BiSc3Se2Te3S, sheet
functional: revTPSS
remark: doubtful
IP: 5.9 eV

monoclinic Sc3InGa2N6 in No. 8, neutral In_Sc (site 2 of 3), 24-atom cell
functional: GGA-PBEsol
average outward displacement of the defect's nearest neighbors: 0.046 Å
maximum host-atom displacement Δr_max: 0.064 Å

trigonal Al3PAsSb in No. 156
functional: GGA-PBEsol
calculated largest spacing between adjacent energy levels near the Fermi level: 0.465 eV
calculated energy gap between occupied and unoccupied states: 0.465 eV

scheelite HfGeO4, (001) surface plane, 10.6 Å film
functional: GGA-PBE
IP: 7.5 eV

rhombohedral BeGeAs2 in No. 160, (11-20) surface plane, 5.7 Å film
functional: LDA
E_vac − EF: 5.5 eV

Ta2NbGe6 in C222, (001) surface, 20.3 Å film
functional: GGA-PBEsol
electronic density of states near the Fermi level (within about 0.2 eV): 0.573 states/eV per atom

zinc-blende AlP in No. 216, S_P, 1 in 27
functional: rSCAN
remark: doubtful: it includes the strain energy of another functional's geometry
substitutional energy: 0.2 eV

WMoS4 in P-6m2, neutral Mo vacancy, 24-atom cell
functional: r2SCAN0
remark: doubtful: the moment doesn't fit the electron count, so bands are partly filled on this k-mesh
calculated energy gap between occupied and unoccupied states: 0.000 eV
total spin moment ms of the cell: 1.5 μ_B
max. atomic spin moment ms: 0.193 μ_B

Li2HgI4 in P-42m
functional: GGA-PBE
remark: doubtful
electron effective mass m*: 0.29 m_0

hexagonal NbMo2CrN4 in No. 187, Mn_Cr, 1 in 4
functional: GGA-PBEsol
remark: doubtful
substitutional energy: 1.1 eV

LuLaTe6 in Amm2
functional: optB88-vdW
remark: doubtful
electronic density of states near the Fermi level (within about 0.2 eV): 0.244 states/eV per atom

monoclinic Ga3Al2P4As in No. 8
functional: WC
reciprocal of the direction-averaged inverse hole effective mass: 0.261 m_0

Si2N2O in Cmc21, (010) surface, 8.3 Å film
functional: MACE-MPA-0 (machine-learned potential)
E_surf: 2.0 J m-2

α-MoB, (110) surface plane, 5.5 Å film
functional: r²SCAN
E_vac − EF: 4.7 eV

cubic RuGe in No. 221, neutral O_i, 32-atom cell, Ru-rich
functional: r²SCAN
formation enthalpy: 1.7 eV

orthorhombic LiTaO3 in No. 63
functional: GGA-PBEsol
volume per atom: 14 Å³/atom
experimental value: LiTaO3 (R3c): volume = 10.56 Å³/atom (diffraction)

hcp Sc in P63/mmc
functional: GGA-PBE
electronic density of states near the Fermi level (within about 0.4 eV): 1.640 states/eV per atom

trigonal CdHg2Se3 in No. 156, neutral Vac_Hg (site 1 of 2), 24-atom cell, from the pure elements
functional: PBE+D4
remark: doubtful: it includes the strain energy of another functional's geometry
formation enthalpy: 2.0 eV

orthorhombic SnSi3 in No. 42, (010) surface plane, 4.8 Å film, hydrogen-capped
functional: rSCAN
IP: 5.2 eV

orthorhombic GaB5As6 in No. 25, neutral Ga_As (site 3 of 4), 24-atom cell
functional: r²SCAN
average outward displacement of the defect's nearest neighbors: 0.056 Å
maximum host-atom displacement Δr_max: 0.069 Å

NaLiNb2O6 in R3
functional: r²SCAN
θD from the mean sound velocity: 450.5 K

cubic CsTlAgTiF6 in No. 216
functional: r²SCAN
remark: doubtful
electronic density of states near the Fermi level (within about 0.4 eV): 0.443 states/eV per atom
spin polarisation near the Fermi level: 82.20 %

tetragonal AlWMo in No. 107
functional: LDA+SOC
electronic density of states near the Fermi level (within about 0.2 eV): 0.784 states/eV per atom
average vF: 3.371 10⁵ m/s

orthorhombic Ta3WMo2 in No. 38, neutral Ta_Mo (8-fold site), 24-atom cell, from the pure elements
functional: PET-OMAD-S (machine-learned potential)
formation enthalpy: 0.0 eV